monoclinic ordered PbS0.25Se0.75 (space group C2/m, No. 12)
functional: DFT-PBEsol
Debye temperature (elastic): 211.4 K

CdPtGe (space group Pnma)
functional: PET-OMAD-S (machine-learned potential)
remark: doubtful: it relaxed to a cell whose proportions differ from the given one's by over 8%
Debye temperature (elastic): 197.0 K

orthorhombic B2Ru
functional: DFT-r2SCAN
Debye temperature (elastic): 778.1 K
experiment: Debye temperature 720 K (orthorhombic layered, puckered boron honeycomb, calorimetric, low-temperature heat capacity)

monoclinic CoS4V2 (space group C2/m, No. 12)
functional: DFT-r2SCAN
Debye temperature (elastic): 565.5 K